DFT results

crystal  space group  system  theory  remark  result  expt.
AlInO3  R3c, rhombohedral  -0.75% [1-100] uniaxial strain  DFT (LDA)  -  hole eff. mass (directional harmonic avg.) 2.642 m0  -
GeSiW  I4mm, tetragonal  -  DFT-PBE  -  lowest q = 0 optical phonon frequency ν_opt (minus sign if imaginary) 172.2 cm^-1  -
Al2GaN3  P3m1, trigonal  -  DFT-PBE  -  lattice constant a 3.158 angstrom; c 15.29 angstrom; mass per unit volume 4.167 g/cm^3; avg. NN distance rNN 1.918 angstrom  -
ordered Hf0.2Zr0.8N  R-3m, rhombohedral  (0001) in-plane biaxial strain of -2%  DFT (LDA)  -  near-Fermi-level density of states (DOS, window half-width ≈ 0.2 eV) 0.338 states/eV per atom  -
ordered RuGe0.5Si0.5  P4/mmm, tetragonal  -  DFT-PBE  -  mass per unit volume 9.426 g/cm^3; avg. NN distance rNN 2.588 angstrom; lattice constant a 4.227 angstrom; c 2.986 angstrom; mean distance between the ruthenium site and the 8 closest atoms 2.588 angstrom  -
PdTe2  P-3m1, trigonal  at 6 GPa  MACE-MPA-0 (machine-learned potential)  without LO-TO splitting  maximum zone-center phonon frequency (no LO-TO splitting) 172 cm^-1  -
AgInTe2  P-4m2, tetragonal  shear strain of +2.4% between the [001] and [110] directions  PBEsol+D3  -  energy difference ΔE with respect to the unstrained lattice 0.948 meV per atom; tangential stress 0.393 GPa  -
Co3PdSi4  R3  at 4 GPa  DFT-r2SCAN  -  near-Fermi-level density of states (DOS, window half-width ≈ 0.2 eV) 0.402 states/eV per atom  -
CoFe  P2_1/m, monoclinic  -  RPBE  -  volume per atom 12.0 Å^3/atom  CoFe (Pm-3m): volume 11.66 Å³/atom (diffraction)
AlGaIn2O6  R3, rhombohedral  -  HSE06@PBE  -  calculated Eg 3.68 eV  -
tetragonal perovskite HfO3Sr  -  -  SevenNet-l3i5+D3(BJ) (machine-learned potential)  -  volume per atom 13.7 Å^3/atom  -
C2MoTa  P4/mmm, tetragonal  lattice parameters set to TaNbC2 values  PW91  -  near-Fermi-level density of states (DOS, window half-width ≈ 0.2 eV) 0.500 states/eV per atom; mean carrier speed at the Fermi energy 6.411 10⁵ m/s  -
O4ScTa  P-4m2, tetragonal  -  HSE03  -  calculated direct band gap 4.132 eV  -
Fe5K2Sn3  I4/mmm, tetragonal  -  DFT-PBE  -  largest single-site spin moment (m_max) 2.350 μB  -
C4LuNi4  P4_2/n, tetragonal  -  DFT-PBE  -  E_f 0.12 eV per atom  -
BaIO2P  Cmcm, orthorhombic  -  DFT-HSE06  -  calculated Eg 2.95 eV  -
CoCu  P63/mmc  -  DFT-r2SCAN  -  E_f 0.11 eV per atom  -
AlGaN3Sc  I4mm, tetragonal  -  DFT-PBE  -  bulk modulus K 206 GPa  -
PbS2Sn  Fd-3m, cubic  -  r2SCAN+SOC  -  calculated Eg 0.25 eV  PbS2Sn (Pnma): optical gap 1.05 eV
rock-salt NaBr  Fm-3m  +3% uniaxial strain along [001]  SevenNet-0 (machine-learned potential)  -  energy difference ΔE with respect to the unstrained lattice 2.114 meV per atom; uniaxial tensile stress (negative in compression) 0.777 GPa  -
SrHfMoO6  F-43m  -  PET-MAD-S 1.6 (machine-learned potential)  -  volume per atom 13.9 Å^3/atom  -
Hf3Nb3Al2C4  P3m1  -  DFT-r2SCAN  -  calculated Eg 0.00 eV  -
cubic SrTiO3  Pm-3m  -  DFT-PBE  -  volume per atom 12.3 Å^3/atom  volume 11.91 Å³/atom (diffraction)
ordered W0.375Mo0.625N  P-6m2, hexagonal  at 4 GPa  DFT-PBEsol  -  near-Fermi-level density of states (DOS, window half-width ≈ 0.4 eV) 0.378 states/eV per atom  -
α-LiAlO2  R-3m  -  PBEsol+D3(BJ)  without LO-TO splitting  maximum zone-center phonon frequency (no LO-TO splitting) 730 cm^-1  -
ordered Zr0.75Hf0.25O2  Pmm2, orthorhombic  +1.5% [100] uniaxial strain  DFT-PBEsol  -  longest Hf–neighbour distance in the first coordination sphere 2.075 angstrom; average transverse strain -0.487 %  -
Li8GeO6  P63cm  -  DFT (LDA)  -  bulk modulus K 88 GPa  -
C4PbSi3  Pmm2, orthorhombic  -  r2SCAN+D3(BJ)  -  hole eff. mass (directional harmonic avg.) 0.661 m0  -
O3PbSn  Amm2, orthorhombic  -  PBE0  -  calculated Eg 3.05 eV  O3PbSn (Fd-3m): band gap 2.8 eV (powder, UV-vis diffuse reflectance)
ordered IrGe0.125Si0.875  Cm, monoclinic  -  DFT-r2SCAN  -  near-Fermi-level density of states (DOS, window half-width ≈ 0.4 eV) 0.421 states/eV per atom  -
HfMo2N3  P-6m2  -1.5% biaxial strain in the (10-10) plane  DFT-PBE  -  volume per atom 10.5 Å^3/atom  -
As2Ga7P5  R3m, rhombohedral  (10-10) in-plane biaxial strain of -1.5%  DFT-PBE  -  c 66.55 angstrom; mass per unit volume 4.443 g/cm^3; avg. NN distance rNN 2.372 angstrom; shortest P–neighbor distance in the first coordination shell 2.356 angstrom; longest P–neighbour distance in the first coordination sphere 2.400 angstrom; (10-10) out-of-plane strain 0.840 %  -